| compound | symmetry | case | method | V/N [Å^3/atom] | experiment |
|---|---|---|---|---|---|
| ordered Zr₀.₅Ti₀.₅Si | Pmn2₁, no. 31 | +1% (001) biaxial strain | PET-OMat-S (machine-learned potential) | 16.6 | - |
| Pb2ZrSnO6 | Pmm2 | +3.6% biaxial strain in the (010) plane | PET-OMAD-S (machine-learned potential) | 14.8 | - |
| β-quartz silica | - | at 6 GPa | PBEsol | 13.3 | SiO2 (P6222) at ambient pressure: volume = 13.23 Å³/atom (diffraction) |
| fluorite MgF2 | Fm-3m | - | BLYP | 10.7 | MgF2 (P42/mnm): volume = 10.87 Å³/atom (diffraction) |
| InPtLa | P6̄2m, no. 189 | - | r2SCAN+SOC | 23.9 | - |
| indium antimonide | P4/mmm, no. 123 | - | PBE | 29.7 | InSb (F-43m): volume = 33.98 Å³/atom (diffraction) |
| TiZrSr₂O₆ | Fm3̄m, no. 225 | uniaxial [001] strain of -3% | rigid-ion Morse (force field) | 13.0 | - |
| TaBiPb₂O₆ | P4/mmm, no. 123 | at 9 GPa | PBE | 14.6 | - |
| wurtzite boron phosphide | - | - | BLYP | 12.1 | BP (F-43m): volume = 11.68 Å³/atom (diffraction) |
| Pb2TiHfO6 | P4/mmm | - | PBEsol | 13.1 | - |
| ordered Al₀.₅In₀.₅N | P4/mmm, no. 123 | - | PBE | 11.0 | - |
| silicon carbide | Imm2, no. 44 | - | PBE | 10.8 | SiC (R3m): volume = 10.33 Å³/atom (diffraction) |